At the HSE06 hybrid DFT level, pyrochlore Y2Hf2O7 (space group Fd-3m) (+2% uniaxial strain along [001]) shows a theoretical band gap of 4.90 eV.
According to HSE06@PBE, Ga2AlP2As (space group P3m1, trigonal) (-1.2% biaxial strain in the (0001) plane) has a theoretical band gap of 1.89 eV.
At the DFT-LDA level, MgB2TiO6 (space group R-3, rhombohedral) shows a theoretical band gap of 3.01 eV.
According to rev-vdW-DF2, W2Zr2Se7Te (space group P3m1) has a theoretical band gap of 0.00 eV.
At the HSE06@PBE level, BaPbSn2O6 (space group P4/mmm) (+1% uniaxial strain along [100]) shows a theoretical band gap of 2.82 eV.
According to HSE06@PBE, MgZn5S4Te2 (space group P3m1) (+1.5% biaxial strain in the (0001) plane) has a theoretical band gap of 1.10 eV.
According to LAK, Ni3Au3Sn2 (space group Pm, monoclinic) has a theoretical band gap of 0.00 eV.
According to GGA-PBE, KSrSnBiO6 (space group F-43m, cubic) (remark: doubtful) has a theoretical band gap of 0.00 eV.
According to GGA-PBEsol, K2AgVTe4 (space group Fddd, orthorhombic) has a theoretical band gap of 0.55 eV.
At the DFT-LDA level, In2ScAlN4 (space group Pm, monoclinic) (on the lattice of In2GaAlN4) shows a theoretical band gap of 1.36 eV.
In the lab, Zr2N2S (P63/mmc) shows an optical gap of 2.9 eV (film, nanostructure, 99 nm, ellipsometry). At the HSE06 hybrid DFT level, Zr2N2S (space group P63/mmc, hexagonal) shows a theoretical band gap of 1.45 eV.
Measurements on GaS (3-layer polytype, R-3m) find a band gap of 2.55 eV (film, room-temperature photoluminescence). According to GW (G₀W₀@PBE), gallium(II) sulfide (space group R-3m, rhombohedral) has a theoretical band gap of 2.43 eV.
At the r2SCAN meta-GGA level, SrMnCO2 (space group Pmmm, orthorhombic) (+1% uniaxial strain along [100]) shows a theoretical band gap of 0.00 eV.
Measurements on unstrained SiO2 (hexagonal, P3121) find a band gap of 8.9 eV (direct). At the PBE0@PBE level, α-quartz silica (-2% biaxial strain in the (0001) plane) shows a theoretical band gap of 8.40 eV.
Experimentally, NdFeO3 (orthorhombic, Pnma) at ambient pressure has an optical gap of 2.06 eV. According to LAK, NdFeO3 (space group Pm-3m) (at 20 GPa) (remark: not the ground state) has a theoretical band gap of 0.00 eV.
At the HSEsol level, a freestanding sheet of In2Sb2SeS2Te3 (on the lattice of Bi2Sb2SeS2Te3) shows a theoretical band gap of 0.00 eV.
According to GGA-PBE, Ta5CAs4 (space group R-3m, rhombohedral) (at 3 GPa) has a theoretical band gap of 0.00 eV.
According to PBE+SOC, Li3Au (space group Fm-3m, cubic) has a theoretical band gap of 0.00 eV.
According to HSE06 hybrid DFT, cubic cesium lead fluoride has a theoretical band gap of 4.00 eV.
According to GGA-PBE, TaVCN (space group Pmm2, orthorhombic) (-0.75% uniaxial strain along [100]) has a theoretical band gap of 0.00 eV.
At the GGA-PBE level, In4P3Sb (space group Amm2) (-1.2% uniaxial strain along [010]) shows a theoretical band gap of 0.00 eV.
According to DFT-LDA, ordered Sn0.5Ge0.5S (space group Pmn21, orthorhombic) has a theoretical band gap of 0.48 eV.
At the r2SCAN+D3(BJ) level, PbSiAs2 (space group R3m, rhombohedral) shows a theoretical band gap of 0.19 eV.
According to PW91, LuTaCl8 (space group P2, monoclinic) has a theoretical band gap of 1.86 eV.